DFT results

At the PBEsol level, monoclinic MnGeO3 (manganese metagermanate) in C2/c, monoclinic (spins alternating (001) planes) shows a magnetization M of 0.0 μB per atom.

According to SevenNet-0 (machine-learned potential), orthorhombic Hf3SiO in Cmcm, orthorhombic (+2.25% shear strain between [100] and [010]) has an E(ε) − E(0) of 2.175 meV per atom and a tangential stress of 1.941 GPa.

According to PBEsol, tetragonal PdIn2Br4Cl2 in I4/mmm, tetragonal has a ΔHf of -0.6 eV/atom.

At the WC level, rhombohedral AgF2H in R-3m, rhombohedral shows a theoretical VBM–CBM gap of 1.5 eV.

According to r2SCAN, Ag3Ga2FeSeS5 in P1 has a largest local magnetic moment (spin contribution) of 3.684 μ_B.

At the TM level, K3MnO4 in I-42m (remark: doubtful) shows a directional harmonic mean hole mass ⟨1/mh*⟩⁻¹ of 5.141 m_e.

According to r2SCAN+D3(BJ)-ATM, tetragonal sodium lithium silver iodide NaLi2AgI4 in I-4, tetragonal has a volume of 35 Å3/atom.

At the optB88-vdW level, hexagonal HfTiAsSb in P63mc, hexagonal shows a D(E) averaged from about 0.4 eV below to about 0.4 eV above EF of 0.699 states/eV per atom.

At the HSE06 level, rhombohedral RuCu3Al3 intermetallic in R3m, rhombohedral (+2% uniaxial strain along [11-20]) shows a D(E) averaged from about 0.2 eV below to about 0.2 eV above EF of 0.365 states/eV per atom, an E(ε) − E(0) of 1.883 meV per atom and a uniaxial stress σ (positive in tension) of 1.835 GPa.

According to PBEsol, cubic cadmium zinc sulfide Cd3ZnS4 in P-43m, cubic has an a of 5.711 Å, a ρ of 4.732 g/cm^3 and a mean nearest-neighbour distance of 2.408 Å.

At the r2SCAN level, tetragonal Ta4VMn5 intermetallic in P4/mmm, tetragonal (-1% biaxial strain in the (001) plane) shows a D(E) averaged from about 0.2 eV below to about 0.2 eV above EF of 0.233 states/eV per atom, an E(ε) − E(0) of 4.859 meV per atom and a half-trace of the in-plane stress tensor (compression negative) of -5.792 GPa.

At the PET-OMat-S (machine-learned potential) level, orthorhombic Fe3Co4Ni5 intermetallic in Pmm2, orthorhombic shows a volume of 11 Å3/atom.

According to LDA, rhombohedral Ag3AsO3 in R3c, rhombohedral (+1.5% biaxial strain in the (0001) plane) has an average electron effective mass of 1.25 m_e.

According to r2SCAN, orthorhombic Hf3W intermetallic in Immm, orthorhombic has a vt (polycrystal) of 2.034 km/s and a Debye temperature derived from elastic moduli of 247.3 K.

According to rev-vdW-DF2, TaMoS2Se2 in R3m has a D(E) averaged from about 0.2 eV below to about 0.2 eV above EF of 0.444 states/eV per atom.

According to PET-OMat-S (machine-learned potential), Cu2CdGeS2Te2 in Ama2 has a polycrystalline shear modulus in the Voigt-Reuss-Hill approximation of 20.43 GPa, a Young's modulus (Voigt–Reuss–Hill average) of 54.17 GPa, a maximum zone-centre phonon frequency ω_max of the modelled cell of 278.0 1/cm, an energy relative to the ordered Fmm2 structure of 24.96 meV per atom, a VRH Poisson's ratio of 0.326 and a polycrystalline P-wave velocity of 3.856 km/s.

At the PBEsol level, tetragonal silver cadmium tin telluride Ag2CdSnTe4 in I-42m, tetragonal (-1% uniaxial strain along [001]) shows an optical reflectivity at a wavelength of 589 nm of 29.82 %, an index of refraction n for 589 nm light of 3.184, an absorption index k at 589 nm of 0.800, an index of refraction n for 193 nm light of 1.208 and an absorption index k at 193 nm of 2.014.

According to vdW-DF2, tetragonal ScRuAl5 intermetallic in P4/mmm, tetragonal has a D(E) averaged from about 0.2 eV below to about 0.2 eV above EF of 0.405 states/eV per atom.

According to r2SCAN, monoclinic potassium nickel oxide K4NiO4 in C2/m, monoclinic (spins alternating (001) planes) has a ρ of 2.939 g/cm^3 and a mean nearest-neighbour distance of 2.188 Å.

At the PBEsol level, tetragonal Mn2Ga5 intermetallic in P4/mbm, tetragonal (at 6 GPa) shows a volumetric strain of -4.391 %.

At the LDA level, tetragonal strontium barium sulfide Sr4BaS5 in I4/m, tetragonal (remark: doubtful: it includes the strain energy of another functional's geometry) shows a ΔHf of -2.4 eV/atom.

According to LDA, trigonal MnSe2 (manganese diselenide) in P-3m1, trigonal (spins parallel) has a volume of 18 Å3/atom. Measurements on MnSe2 (Pa-3) find a volume of 22.02 Å³/atom (diffraction).

According to PBEsol, tetragonal RuCoCuAl intermetallic in P4mm, tetragonal (+2.25% shear strain between [001] and [110]) has a magnetization M of 0.4 μB per atom.

At the r2SCAN+D3(BJ) level, orthorhombic chromium iridium telluride CrIrTe in Cmcm, orthorhombic (at 4 GPa) shows a volume of 19 Å3/atom.

At the mBJ level, rhombohedral magnesium cadmium telluride MgCd3Te4 in R3m, rhombohedral shows an average electron effective mass of 0.16 m_e.

According to r2SCAN, trigonal TiTaNb intermetallic in P3m1, trigonal has an elastic tensor component C13 of 115.3 GPa, an elastic tensor component C33 of 261.5 GPa, an elastic tensor component C44 of 47.45 GPa, a VRH Poisson's ratio of 0.361, a polycrystalline P-wave velocity of 4.760 km/s and a vt (polycrystal) of 2.219 km/s.

At the r2SCAN level, Mn6Si in R-3m (remark: doubtful) shows a ρ of 6.164 g/cm^3, a mean nearest-neighbour distance of 2.584 Å, an a of 4.269 Å, a c of 18.32 Å and an average Mn-site bond length (first coordination sphere) of 2.750 Å.

At the WC level, ScNiC2 in Amm2 shows a D(E) averaged from about 0.2 eV below to about 0.2 eV above EF of 0.357 states/eV per atom and a Fermi-surface average of vF of 3.055 10⁵ m/s.

According to r2SCAN, Sr3GeO in Pnma has an index of refraction n for 193 nm light of 1.230 and an absorption index k at 193 nm of 1.283.

At the PET-MAD-S 1.6+D3(BJ) (machine-learned potential) level, W2ZrS5Te in Cm shows a lowest zone-center optical phonon frequency (negative if imaginary) of 79.95 1/cm.

At the PBEsol level, MgS in P63mc (remark: without LO-TO splitting) shows an ω_max(Γ) of 411 1/cm. As measured, MgS (Fm-3m) has a highest zone-centre phonon of 240 cm⁻¹ (infrared spectroscopy).

According to PBEsol, tetragonal BaAl4 intermetallic in I4/mmm, tetragonal has a volume of 23 Å3/atom.